Computed values

Compound & Symmetry & Theory & Volume [Å³ per atom] & observed \\
\hline
V$_2$SiTe$_4$ & No. 14 & r²SCAN+rVV10 & 24.3 & - \\
barium aluminum antimonide Ba$_7$Al$_4$Sb$_9$ & No. 59 & r²SCAN+rVV10 & 35.3 & - \\
thallium magnesium nickel fluoride Tl$_3$MgNi$_2$F$_9$ & No. 164 & r²SCAN+U & 13.6 & - \\
intermetallic Ta$_3$RhPt$_2$ & No. 123 & r²SCAN & 15.9 & - \\
AsTe & No. 2 & r²SCAN+rVV10 & 31.2 & - \\
Zr5Si3 & I4/mcm & r²SCAN & 19.0 & Zr5Si3 (P63/mcm): volume = 18.71 Å³/atom (diffraction) \\
intermetallic Sr$_4$PtAg & No. 15 & r²SCAN & 39.1 & - \\
Y$_8$CS$_3$ & No. 166 & r²SCAN+rVV10 & 25.2 & - \\